DFT results

crystal & symmetry & case & theory & remark & result & observed \\
\hline
rhombohedral antimony(III) telluride & R-3m & -0.8% [1-100] uniaxial strain & r2SCAN+D3(BJ) & without LO-TO splitting & highest phonon wavenumber at q = 0 (without LO–TO splitting) 175 cm^-1 & unstrained Sb2Te3 (rhombohedral, R-3m): highest zone-centre phonon 165 cm⁻¹ (Raman spectroscopy) \\
Sn$_2$CdPbSe$_4$ & P2/m & - & PET-OMAD-S (machine-learned potential) & - & bulk modulus 55 GPa & - \\
NiScGe & P-62m & - & SevenNet-0 (machine-learned potential) & without LO-TO splitting & highest phonon wavenumber at q = 0 (without LO–TO splitting) 233 cm^-1 & - \\
zirconium germanate & I4$_1$/a & P = 5 GPa & GGA-PBEsol & - & volume per atom 10.2 Å³/atom & ZrGeO4 (I41/a) at ambient pressure: volume 10.41 Å³/atom (diffraction) \\
Nb$_2$Ta$_2$AsN$_3$ & Pmm2 & - & GGA-PBEsol & without LO-TO splitting & highest phonon wavenumber at q = 0 (without LO–TO splitting) 544 cm^-1 & - \\
GaMnP$_2$O$_8$ & C2 & - & GGA-PBEsol & - & bulk modulus 24 GPa & - \\
PbSnGe$_7$Si & Cm & - & BLYP & - & volume per atom 28.5 Å³/atom & - \\
ordered BiSI$_{0.5}$Cl$_{0.5}$ & Pm & - & r2SCAN+D4 & doubtful: it includes the strain energy of another functional's geometry & mixing energy relative to BiSCl and BiSI in the P3m1 structure 4.044 meV per atom & - \\